Within DFT-r2SCAN, C5OsSe5 (space group C2/c) is found to have an ε∞ (isotropic average) of 5.435 and a directionally averaged long-wavelength refractive index of 2.331.

As measured, unstrained Ga2S3 (Cc) has a volume of 21.34 Å³/atom (294 K, diffraction). Within PET-OMat-S (machine-learned potential), monoclinic gallium(III) sulfide (+3.6% isotropic strain within the (001) plane) is found to have a volume of 24.3 Å³/atom.

Pt8Ge (space group I4/mmm) (in the Ru8Ge lattice) was studied in AM05, where its density of electronic states g(E) within roughly 0.2 eV on either side of the Fermi level equals 0.885 states/eV per atom.

Within PET-OMat-S+D3(BJ) (machine-learned potential), Li6AsP (space group P-6m2) is found to have a bulk modulus of 42 GPa.